Simulation summary

With rVV10, we obtain for rhombohedral double perovskite La₂MnNiO₆ a maximum site-projected spin moment of 2.856 μ_B. As measured, La2MnNiO6 (double perovskite) has an ordered moment of 3 μB (ceramic, for Mn, neutron diffraction).
With LDA, we obtain for VFeSb (space group P6₃/mmc) (remark: doubtful) a maximum site-projected spin moment of 0.000 μ_B.
With HSE06, we obtain for InGeCrF₆ (space group P3) (+1.5% axial strain in the [112̄0] direction) a maximum site-projected spin moment of 2.577 μ_B.
With HSE06, we obtain for SrMoF₆ (space group I4/m) (+2% axial strain in the [110] direction) a maximum site-projected spin moment of 1.737 μ_B.
Calculations on LiSrCuF₆ (space group P312) (+2.25% axial strain in the [11̄00] direction) with mBEEF yield a maximum site-projected spin moment of 1.169 μ_B, a strain energy per atom of 1.047 meV per atom and a uniaxial tensile stress (negative in compression) of 1.296 GPa.
With HSE06, we obtain for LiRuF6 (space group R-3) a maximum site-projected spin moment of 1.891 μ_B.
With HSE06, we obtain for TiMnGa₂ (space group P4/mmm) a maximum site-projected spin moment of 4.258 μ_B.
Calculations on Ba₂FeTaO₆ (space group Fm3̄m) with HSE06 (remark: not the ground state) yield a maximum site-projected spin moment of 4.214 μ_B.
With HSE06, we obtain for Ba₂RuZnO₆ (space group Fm3̄m) (remark: not the ground state; doubtful: the cells may be in different spin or electronic states, so their differences needn't come from the stated change) a maximum site-projected spin moment of 1.277 μ_B.
With r2SCAN, we obtain for Li₃IrO₄ (space group Cmmm) (remark: not the ground state) a maximum site-projected spin moment of 0.898 μ_B.
With HSE06, we obtain for RbOsF6 (space group R-3m) (on the lattice of CsOsF6) a maximum site-projected spin moment of 1.731 μ_B.
With rVV10, we obtain for CoC₂N₂S₂ (space group C2/m) a maximum site-projected spin moment of 0.787 μ_B. When it is measured, the ordered moment is 3.02 μB (for Co, 1.5 K, neutron powder diffraction).